DFT results

Calculations on Ti2SiGe3 (No. 13) with PET-OMat-S (machine-learned potential) yield a volume per atom of 16 Å3/atom.
With CHGNet 0.3.0 (machine-learned potential), we obtain for NiAs-type CrTe a volume per atom of 23 Å3/atom. As measured, it has a volume of 21.31 Å³/atom (diffraction).
Calculations on IrCoSi2 (No. 4) with DFT (PBEsol) yield a volume per atom of 12 Å3/atom.
With SevenNet-0 (machine-learned potential), we obtain for BaSrZrO4 (No. 63) a volume per atom of 17 Å3/atom.
With MACE-MPA-0 (machine-learned potential), we obtain for Fe2CoNi (I-4m2) a volume per atom of 11 Å3/atom.
Calculations on SrGaGeH (No. 156) with DFT (PBEsol) yield a volume per atom of 19 Å3/atom.
Calculations on YSc2In2N5 (No. 107) with PET-OMat-S (machine-learned potential) yield a volume per atom of 13 Å3/atom.
Calculations on HfSiC2 (R3m) with PET-OMAD-S (machine-learned potential) yield a volume per atom of 13 Å3/atom.